Calculated properties

Q: What does mTASK give for a two-dimensional structure of SeSi2 (Cmcm, orthorhombic) (1L)?
A: The CBM depth below vacuum is 4.0 eV.

Task: estimate the PBEsol result for FInO3Se (P21/m, monoclinic).
Answer: volume 15 Å^3/atom

Task: estimate the PBEsol result for Re_Si in tetragonal silicon(IV) sulfide (1 in every 8 substituted).
Answer: total magnetic moment per cell 0.998 μ_B, highest spin magnetic moment among all atomic sites 0.593 μ_B and median of the optical transition energies 5.315 eV

Task: estimate the vdW-DF2 result for α-tungsten monocarbide.
Answer: average DOS within approximately ±0.4 eV of the Fermi level 0.161 states/eV per atom

Q: What does PBEsol give for GaMgRh (P31m, trigonal)?
A: The average DOS within approximately ±0.4 eV of the Fermi level is 0.406 states/eV per atom.

Experiment gives undoped Cu2RbS4V (Ama2) a band gap of 1.45 eV (optical measurement).
Task: estimate the PBEsol result for Tl_Rb in Cu2RbS4V (Ama2, orthorhombic) (1 in every 4 substituted).
Answer: computed largest energy gap near the Fermi level 1.069 eV and computed HOMO-LUMO energy gap ΔEHL 1.069 eV

Task: estimate the r2SCAN result for the (100) surface of BaPdO3 (C2/m) (4.9 Å film).
Answer: surface energy σ 0.6 J/m²

Q: What does PBEsol give for N substituting for B in Pt3B2 (R-3c) (1 in 16)?
A: The substitutional energy is 3.9 eV.